TlHg₂AgTe₄ (I4̄2m) was studied in PBEsol, where its G_Hill equals 13.34 GPa, its aggregate Young's modulus Y (VRH) equals 36.15 GPa, its C11 equals 51.42 GPa, its C12 equals 36.49 GPa, its C13 equals 36.36 GPa and its C33 equals 51.95 GPa. Within PET-MAD-S 1.6 (machine-learned potential), ordered Rb₀.₂Cs₀.₈F (C2/m) is found to have a G_Hill of 11.56 GPa, an aggregate Young's modulus Y (VRH) of 29.95 GPa, a highest zone-center phonon frequency of the computed cell of 211.9 cm-1, a Voigt-Reuss-Hill Poisson ratio ν_VRH of 0.295, a polycrystalline longitudinal sound velocity of 2.970 km s⁻¹ and a transverse elastic wave velocity in the polycrystal of 1.600 km s⁻¹. Within Stillinger-Weber (force field), ordered ZnS₀.₇₅Se₀.₁₂₅Te₀.₁₂₅ (R3m) is found to have a G_Hill of 32.94 GPa, an aggregate Young's modulus Y (VRH) of 89.01 GPa, a C11 of 165.6 GPa, a C12 of 83.23 GPa, a C13 of 69.54 GPa and a C33 of 130.6 GPa. Within PBEsol+D3, Sr4BiTe2Br (I4/mmm) is found to have a G_Hill of 19.97 GPa, an aggregate Young's modulus Y (VRH) of 50.04 GPa, a C11 of 90.51 GPa, a C12 of 7.82 GPa and a C13 of 8.17 GPa. Within PBEsol, ZrLi₂Na₂O₄ (C2/m) is found to have a G_Hill of 43.84 GPa, an aggregate Young's modulus Y (VRH) of 109.1 GPa, a Voigt-Reuss-Hill Poisson ratio ν_VRH of 0.245, a polycrystalline longitudinal sound velocity of 6.264 km s⁻¹ and a transverse elastic wave velocity in the polycrystal of 3.642 km s⁻¹. SbSeS (Cm) was studied in rev-vdW-DF2, where its G_Hill equals 13.14 GPa, its aggregate Young's modulus Y (VRH) equals 33.73 GPa, its highest zone-center phonon frequency of the computed cell equals 346.9 cm-1 and its Voigt-Reuss-Hill Poisson ratio ν_VRH equals 0.284. In2S2Te (Cc) was studied in PET-OMat-S (machine-learned potential), where its G_Hill equals 8.36 GPa, its aggregate Young's modulus Y (VRH) equals 20.42 GPa, its highest zone-center phonon frequency of the computed cell equals 327.2 cm-1, its Voigt-Reuss-Hill Poisson ratio ν_VRH equals 0.221, its polycrystalline longitudinal sound velocity equals 2.327 km s⁻¹ and its transverse elastic wave velocity in the polycrystal equals 1.393 km s⁻¹. Within PET-OMat-S+D3(BJ) (machine-learned potential), ZrRb₂Cl₄Br₂ (I4/m) is found to have a G_Hill of 5.71 GPa, an aggregate Young's modulus Y (VRH) of 14.99 GPa, a C11 of 22.94 GPa, a C12 of 6.29 GPa, a C13 of 10.14 GPa and a C33 of 20.61 GPa. Within MACE-MPA-0 (machine-learned potential), TaTi₃N (Pm3̄m) is found to have a G_Hill of 59.49 GPa, an aggregate Young's modulus Y (VRH) of 159.7 GPa, a C11 of 212.9 GPa, a C12 of 146.3 GPa, a C44 of 87.71 GPa and a Voigt-Reuss-Hill Poisson ratio ν_VRH of 0.342. Within PET-OMat-S+D3(BJ) (machine-learned potential), Cs2RbTlCl4 (I4/mmm) is found to have a G_Hill of 7.01 GPa, an aggregate Young's modulus Y (VRH) of 18.36 GPa, a C11 of 37.50 GPa, a C12 of 5.25 GPa, a C13 of 5.49 GPa and a C33 of 37.37 GPa. ordered Mg₀.₂Zn₀.₈Se₀.₄Te₀.₆ (I4̄m2) was studied in SevenNet-0 (machine-learned potential), where its G_Hill equals 16.99 GPa, its aggregate Young's modulus Y (VRH) equals 45.23 GPa, its C11 equals 71.19 GPa, its C12 equals 24.63 GPa, its C13 equals 37.85 GPa and its C33 equals 59.57 GPa. hcp Os was studied in r2SCAN, where its G_Hill equals 272.8 GPa, its aggregate Young's modulus Y (VRH) equals 677.5 GPa, its C11 equals 774.2 GPa, its C12 equals 263.2 GPa, its C13 equals 244.1 GPa and its C33 equals 890.0 GPa. In the lab, it shows a shear modulus of 275.2 GPa (single crystal, Hill average of measured single-crystal constants), a Young's modulus of 620 GPa (hexagonal, 298 K), a C11 of 749.5 GPa (single crystal, 300 K), a C12 of 229.9 GPa (single crystal, 300 K), a C13 of 217.8 GPa (single crystal, 300 K) and a C33 of 819.9 GPa (single crystal, 300 K). Within MACE-MPA-0+D3(BJ) (machine-learned potential), CdLiCsTe₂ (I4̄m2) is found to have a G_Hill of 10.90 GPa, an aggregate Young's modulus Y (VRH) of 27.46 GPa, a C11 of 39.34 GPa, a C12 of 10.34 GPa, a C13 of 11.55 GPa and a C33 of 27.74 GPa. Within HSE06, Gd3Cu2AgO6 (C2/m) is found to have a G_Hill of 33.76 GPa, an aggregate Young's modulus Y (VRH) of 92.30 GPa, a highest zone-center phonon frequency of the computed cell of 640.6 cm-1, a largest local magnetic moment (spin contribution) of 6.930 μB, an alloy formation enthalpy from the R3̄m parent compounds GdCuO₂ and GdAgO₂ of 11.76 meV/atom and a Voigt-Reuss-Hill Poisson ratio ν_VRH of 0.367. ordered Sn₀.₄Ge₀.₆S₀.₄Se₀.₆ (R3m) was studied in PET-MAD-S 1.6 (machine-learned potential) (remark: doubtful: the cell is unstable against strain in DFT), where its G_Hill equals 17.32 GPa, its aggregate Young's modulus Y (VRH) equals 42.69 GPa, its C11 equals 72.96 GPa, its C12 equals 20.99 GPa, its C13 equals 22.87 GPa and its C33 equals 20.19 GPa. Within LDA, MgAg₂GeTe₄ (I4̄) is found to have a G_Hill of 12.92 GPa, an aggregate Young's modulus Y (VRH) of 35.82 GPa, a C11 of 62.01 GPa, a C12 of 48.08 GPa, a C13 of 46.84 GPa and a C33 of 63.09 GPa. RhCo (Amm2) was studied in MACE-MPA-0 (machine-learned potential), where its G_Hill equals 95.80 GPa, its aggregate Young's modulus Y (VRH) equals 250.4 GPa, its Voigt-Reuss-Hill Poisson ratio ν_VRH equals 0.307, its polycrystalline longitudinal sound velocity equals 5.718 km s⁻¹, its transverse elastic wave velocity in the polycrystal equals 3.017 km s⁻¹ and its Debye temperature from elastic constants equals 429.6 K. Within MACE-MPA-0 (machine-learned potential), ordered Sn₀.₂Ge₀.₇Si₀.₁ (P1) is found to have a G_Hill of 30.05 GPa, an aggregate Young's modulus Y (VRH) of 77.53 GPa, a highest zone-center phonon frequency of the computed cell of 313.7 cm-1, an alloy formation enthalpy from the I4̄ parent compounds Ge₉Si and Sn₉Si of 30.80 meV/atom, a Voigt-Reuss-Hill Poisson ratio ν_VRH of 0.290 and a Vickers hardness H_V from an empirical formula of 4.538 GPa. Within EAM (force field), PtNiTa₆ (Pm3̄) is found to have a G_Hill of 42.60 GPa, an aggregate Young's modulus Y (VRH) of 117.0 GPa, a highest zone-center phonon frequency of the computed cell of 225.7 cm-1, an alloy formation enthalpy from the Pm3̄n parent compounds Ta₃Pt and Ta₃Ni of 5.698 meV/atom, a Voigt-Reuss-Hill Poisson ratio ν_VRH of 0.374 and a polycrystalline longitudinal sound velocity of 3.635 km s⁻¹. GaLaY₂N (P4/mmm) was studied in PET-MAD-S 1.6 (machine-learned potential), where its G_Hill equals 44.14 GPa, its aggregate Young's modulus Y (VRH) equals 110.2 GPa, its C11 equals 160.5 GPa, its C12 equals 51.55 GPa, its C13 equals 31.86 GPa and its C33 equals 116.2 GPa. CoIrTiGe (I4̄m2) was studied in PET-OMat-S (machine-learned potential), where its G_Hill equals 66.55 GPa, its aggregate Young's modulus Y (VRH) equals 180.5 GPa, its C11 equals 248.1 GPa, its C12 equals 207.3 GPa, its C13 equals 157.0 GPa and its C33 equals 344.8 GPa. Within PET-OMAD-S (machine-learned potential), CdAgCuSiS₂Te₂ (C2) is found to have a G_Hill of 17.52 GPa, an aggregate Young's modulus Y (VRH) of 47.63 GPa, a highest zone-center phonon frequency of the computed cell of 436.5 cm-1, an alloy formation enthalpy from the Fmm2 parent compounds Cu₂CdSiS₂Te₂ and Ag₂CdSiS₂Te₂ of -0.612 meV/atom, a Voigt-Reuss-Hill Poisson ratio ν_VRH of 0.359 and a polycrystalline longitudinal sound velocity of 3.839 km s⁻¹. ScRbGeBr₆ (P312) was studied in PBEsol, where its G_Hill equals 4.93 GPa, its aggregate Young's modulus Y (VRH) equals 13.17 GPa, its C11 equals 27.25 GPa, its C12 equals 15.49 GPa and its C13 equals 9.68 GPa. Ga₂AlP₂Bi (I4̄m2) was studied in PBEsol, where its G_Hill equals 32.73 GPa, its aggregate Young's modulus Y (VRH) equals 84.29 GPa, its C11 equals 116.4 GPa, its C12 equals 36.96 GPa, its C13 equals 48.68 GPa and its C33 equals 94.41 GPa.